Ti3O [R32], P = 6 GPa by GFN1-xTB (tight binding) → cell volume per atom 13.5 Å³ per atom; vs expt.: Ti3O (P-31c) at ambient pressure: volume 13.72 Å³/atom (diffraction)
BiSb6As [R3m] by PET-OMat-S (machine-learned potential) → cell volume per atom 32.2 Å³ per atom
Pb3SnTe3S [Cm] by DFT (PBEsol) → cell volume per atom 30.8 Å³ per atom
ordered Ag2In0.5Ga0.5 [Cmcm], -1% equibiaxial strain in (100) by r2SCAN meta-GGA → cell volume per atom 17.9 Å³ per atom
PtFePdNi [P2/m] by r2SCAN meta-GGA → cell volume per atom 13.5 Å³ per atom
NbSn2 [Fddd], +1.6% biaxial strain in the (001) plane by DFT (PBEsol) → cell volume per atom 22.4 Å³ per atom; vs expt.: unstrained NbSn2 (Fddd): volume 22.12 Å³/atom (diffraction)
HfPd8 [I4/mmm] by PET-OMat-S (machine-learned potential) → cell volume per atom 15.7 Å³ per atom
CuHg2GaS4 [Fmm2] by SevenNet-l3i5 (machine-learned potential) → cell volume per atom 22.8 Å³ per atom